Simulation summary

With PBEsol, we obtain for Fe$_3$Mn$_3$Ni$_4$ in P4/mmm (uniaxial [110] strain of +1.2%) (remark: doubtful) a lattice constant a of 2.446 Å, a lattice constant c of 17.66 Å, a density of 8.909 g/cm³, a mean distance to the nearest neighbour of 2.439 Å, a shortest distance from Fe to its first shell of neighbours of 2.421 Å and a longest distance from Fe to its first shell of neighbours of 2.503 Å.
With PBE+D3(BJ), we obtain for ordered GaTe$_{0.5}$Se$_{0.5}$ in P3m1 (ε$_{biax}$ = -1.2% in the (0001) plane) a lattice constant a of 3.890 Å, a lattice constant c of 32.65 Å, a density of 5.370 g/cm³, a mean distance to the nearest neighbour of 2.509 Å, a shortest distance from Ga to its first shell of neighbours of 2.436 Å and a longest distance from Ga to its first shell of neighbours of 2.631 Å.
With LDA, we obtain for Mn$_2$MoO$_7$Sn in Cm (ε$_{biax}$ = +1% in the (001) plane) a lattice constant a of 6.748 Å, a lattice constant b of 8.637 Å, a lattice constant c of 5.261 Å, a density of 4.886 g/cm³, a mean distance to the nearest neighbour of 1.884 Å and a shortest distance from Sn to its first shell of neighbours of 1.954 Å.
Calculations on cubic perovskite calcium hafnate with PBEsol yield a lattice constant a of 4.062 Å, a density of 6.604 g/cm³, a mean distance to the nearest neighbour of 2.199 Å, a shortest distance from O to its first shell of neighbours of 2.031 Å and a longest distance from O to its first shell of neighbours of 2.031 Å.
Calculations on AgCuAl in I4mm (at 16 GPa) with r2SCAN yield a lattice constant a of 3.019 Å, a lattice constant c of 8.535 Å, a density of 8.471 g/cm³ and a mean distance to the nearest neighbour of 2.514 Å.
Calculations on Au2O3 in Fdd2 (+1.6% uniaxial strain along [001]) with PBEsol yield a lattice constant a of 10.42 Å, a lattice constant b of 12.77 Å, a lattice constant c of 3.972 Å, a density of 11.11 g/cm³, a mean distance to the nearest neighbour of 1.979 Å and a shortest distance from Au to its first shell of neighbours of 1.960 Å. In the lab, Au2O3 (Fdd2) shows a = 10.52, b = 12.827, c = 3.838 Å (diffraction, on the paper's own axes). In the lab, unstrained Au2O3 (Fdd2) shows a density of 11.33 g/cm³.
Calculations on La2ScAlO6 in I4/m with PBEsol yield a lattice constant a of 5.494 Å, a lattice constant c of 7.852 Å, a density of 6.246 g/cm³ and a mean distance to the nearest neighbour of 2.030 Å.
With PBE, we obtain for Hf$_2$MoN$_4$Nb in P3m1 (ε$_{biax}$ = -0.8% in the (0001) plane) a lattice constant a of 2.982 Å, a lattice constant c of 11.59 Å, a density of 11.20 g/cm³, a mean distance to the nearest neighbour of 2.243 Å, a shortest distance from Hf to its first shell of neighbours of 2.261 Å and a longest distance from Hf to its first shell of neighbours of 2.271 Å.
With PBEsol, we obtain for CHfN$_2$Ti$_2$ in I4mm (ε$_{biax}$ = -2.4% in the (001) plane) a lattice constant a of 2.995 Å, a lattice constant c of 13.29 Å, a density of 8.755 g/cm³, a mean distance to the nearest neighbour of 2.100 Å, a shortest distance from Hf to its first shell of neighbours of 2.119 Å and a longest distance from Hf to its first shell of neighbours of 2.260 Å.
Calculations on InGaS2 in P-6m2 with PBE+D3(BJ) yield a lattice constant a of 3.728 Å, a lattice constant c of 15.71 Å, a density of 4.365 g/cm³ and a mean distance to the nearest neighbour of 2.441 Å.
Calculations on InMg$_2$Tl in F$\bar{4}$3m with r2SCAN yield a lattice constant a of 7.351 Å, a density of 6.150 g/cm³ and a mean distance to the nearest neighbour of 3.183 Å.
Calculations on As$_3$Mn$_2$O$_{10}$ in P2$_1$/m with PBE+U yield a lattice constant a of 4.962 Å, a lattice constant b of 9.031 Å, a lattice constant c of 9.448 Å and a β of the conventional cell of 97.10 °.
With PBE+D3(BJ), we obtain for TiMoS2Se2 in P3m1 a lattice constant a of 3.285 Å, a lattice constant c of 12.18 Å, a density of 5.335 g/cm³, a mean distance to the nearest neighbour of 2.451 Å, a shortest distance from S to its first shell of neighbours of 2.392 Å and a longest distance from S to its first shell of neighbours of 2.417 Å.
Calculations on MoNbS$_8$W$_2$ in Pmm2 (ε$_{biax}$ = +1% in the (010) plane) with PBE+D3(BJ) yield a lattice constant a of 3.223 Å, a lattice constant b of 11.93 Å, a lattice constant c of 5.589 Å, a density of 6.281 g/cm³, a mean distance to the nearest neighbour of 2.416 Å and a shortest distance from S to its first shell of neighbours of 2.408 Å.
With PBE, we obtain for InN$_2$Y in P4/nmm (uniaxial [110] strain of -1.6%) a lattice constant a of 3.421 Å, a lattice constant c of 9.470 Å, a density of 6.947 g/cm³, a mean distance to the nearest neighbour of 2.320 Å, a shortest distance from In to its first shell of neighbours of 2.259 Å and a longest distance from In to its first shell of neighbours of 2.442 Å.
With PBE, we obtain for CrNi3 in R-3m (-3.6% biaxial strain in the (0001) plane) a lattice constant a of 2.400 Å, a lattice constant c of 25.15 Å, a density of 9.056 g/cm³, a mean distance to the nearest neighbour of 2.400 Å, a shortest distance from Ni to its first shell of neighbours of 2.400 Å and a longest distance from Ni to its first shell of neighbours of 2.519 Å.
Calculations on Ce$_3$HfO$_8$ in P4/mmm (under 3 GPa) with PBE yield a lattice constant a of 3.766 Å, a lattice constant c of 10.73 Å, a density of 7.931 g/cm³, a mean distance to the nearest neighbour of 2.297 Å, a shortest distance from O to its first shell of neighbours of 2.248 Å and a longest distance from O to its first shell of neighbours of 2.759 Å.
With PBE, we obtain for ordered Zr$_{0.6}$Ti$_{0.4}$N in C2/m (ε$_{biax}$ = -1.5% in the (100) plane) a lattice constant a of 9.974 Å, a lattice constant b of 4.418 Å, a lattice constant c of 6.954 Å, a density of 6.653 g/cm³, a mean distance to the nearest neighbour of 2.171 Å and a shortest distance from Zr to its first shell of neighbours of 2.209 Å.
Calculations on mercuric sulfate in F$\bar{4}$3m (under 4 GPa) with PBE yield a lattice constant a of 8.322 Å, a density of 3.418 g/cm³, a mean distance to the nearest neighbour of 1.578 Å, a shortest distance from Hg to its first shell of neighbours of 2.138 Å, a longest distance from Hg to its first shell of neighbours of 2.138 Å and a change in volume of -6.315 %. In experiments on HgSO4 (orthorhombic, Pmn21) at ambient pressure, the density is 6.47 g/cm³ (298 K).
With PBE+D3(BJ), we obtain for MgO$_4$Sn$_3$ in Amm2 a lattice constant a of 3.906 Å, a lattice constant b of 7.547 Å, a lattice constant c of 9.402 Å, a density of 5.325 g/cm³, a mean distance to the nearest neighbour of 2.111 Å and a shortest distance from O to its first shell of neighbours of 1.998 Å.
With PBEsol, we obtain for Ga$_3$Hf$_3$Ti$_2$ in P6$_3$/mcm (ε$_{biax}$ = +1.6% in the (0001) plane) a lattice constant a of 7.908 Å, a lattice constant c of 5.322 Å, a density of 9.682 g/cm³, a mean distance to the nearest neighbour of 2.734 Å, a shortest distance from Hf to its first shell of neighbours of 2.760 Å and a longest distance from Hf to its first shell of neighbours of 3.341 Å.
With PBEsol, we obtain for GaSn$_{11}$ in Cm a lattice constant a of 18.18 Å, a lattice constant b of 5.603 Å, a lattice constant c of 6.237 Å, a density of 7.292 g/cm³, a mean distance to the nearest neighbour of 2.975 Å and a β of the conventional cell of 99.65 °.
Calculations on Mn5Re2O12 in C2/m with PBE+U yield a lattice constant a of 11.03 Å, a lattice constant b of 5.607 Å, a lattice constant c of 7.884 Å and a β of the conventional cell of 108.5 °.
Calculations on titanium disulfide in P$\bar{3}$m1 (uniaxial [11$\bar{2}$0] strain of +0.75%) with PBE+D3(BJ) yield a lattice constant a of 3.359 Å, a lattice constant c of 5.506 Å, a density of 3.441 g/cm³, a mean distance to the nearest neighbour of 2.407 Å, a shortest distance from S to its first shell of neighbours of 2.407 Å and a longest distance from S to its first shell of neighbours of 2.413 Å. In the lab, unstrained TiS2 (P-3m1) shows a density of 3.28 g/cm³. In the lab, unstrained TiS2 (hexagonal layered, P-3m1) shows a = 3.408, c = 5.699 Å (powder).
With r2SCAN, we obtain for FScSe$_3$Zn$_2$ in P$\bar{6}$m2 a lattice constant a of 3.767 Å, a lattice constant c of 10.02 Å, a density of 5.820 g/cm³, a mean distance to the nearest neighbour of 2.507 Å, a shortest distance from Se to its first shell of neighbours of 2.634 Å and a longest distance from Se to its first shell of neighbours of 2.944 Å.
Calculations on ordered Ta$_{0.5}$Nb$_{0.5}$C in P$\bar{6}$m2 with LDA yield a lattice constant a of 3.662 Å, a lattice constant c of 4.366 Å, a density of 9.758 g/cm³, a mean distance to the nearest neighbour of 2.114 Å, a shortest distance from C to its first shell of neighbours of 2.114 Å and a longest distance from C to its first shell of neighbours of 2.183 Å.
Calculations on Ga2AlAs3 in Imm2 (+1.5% biaxial strain in the (001) plane) with PBEsol yield a lattice constant a of 4.088 Å, a lattice constant b of 12.25 Å, a lattice constant c of 5.597 Å, a density of 4.635 g/cm³, a mean distance to the nearest neighbour of 2.473 Å and a shortest distance from Al to its first shell of neighbours of 2.470 Å.
Calculations on Na₂CoV₃O₈ in #161 with PBE+U yield a lattice constant a of 5.995 Å and a lattice constant c of 31.80 Å.
Calculations on wurtzite aluminum arsenide with PBEsol yield a lattice constant a of 4.007 Å, a lattice constant c of 6.586 Å, a density of 3.696 g/cm³, a mean distance to the nearest neighbour of 2.457 Å, a shortest distance from Al to its first shell of neighbours of 2.457 Å and a longest distance from Al to its first shell of neighbours of 2.466 Å. In the lab, AlAs (zincblende, F-43m) shows a density of 3.76 g/cm³ (calculated from lattice parameter).
With LDA, we obtain for GeSiTiZr in Pm a lattice constant a of 5.151 Å, a lattice constant b of 3.713 Å, a lattice constant c of 6.742 Å, a density of 6.177 g/cm³, a mean distance to the nearest neighbour of 2.556 Å and a β of the conventional cell of 90.91 °.
Calculations on MoS$_2$Se$_2$W in P3m1 (uniaxial [11$\bar{2}$0] strain of +2%) with PBE+D3(BJ) yield a lattice constant a of 3.220 Å, a lattice constant c of 24.78 Å, a density of 7.402 g/cm³, a mean distance to the nearest neighbour of 2.454 Å, a shortest distance from Mo to its first shell of neighbours of 2.400 Å and a longest distance from Mo to its first shell of neighbours of 2.533 Å.
Calculations on AlBN$_2$ in Cm (ε$_{biax}$ = -0.5% in the (001) plane) with PBE yield a lattice constant a of 11.34 Å, a lattice constant b of 2.662 Å, a lattice constant c of 4.906 Å, a density of 3.116 g/cm³, a mean distance to the nearest neighbour of 1.590 Å and a shortest distance from Al to its first shell of neighbours of 1.867 Å.